Computed values

When BNi3 (space group Pnma) is calculated with a learned potential, Reuss's bound at 300 K, on a structure that the potential relaxed and DFT didn't, the K_R (300 K, MLIP) is 219.6 GPa. Experimentally, B4Cr (Pnnm) has a bulk modulus of 232 GPa. When oP10-B4Cr is calculated with a learned potential, Reuss's bound at 300 K, on a structure that the potential relaxed and DFT didn't, the K_R (300 K, MLIP) is 255.6 GPa.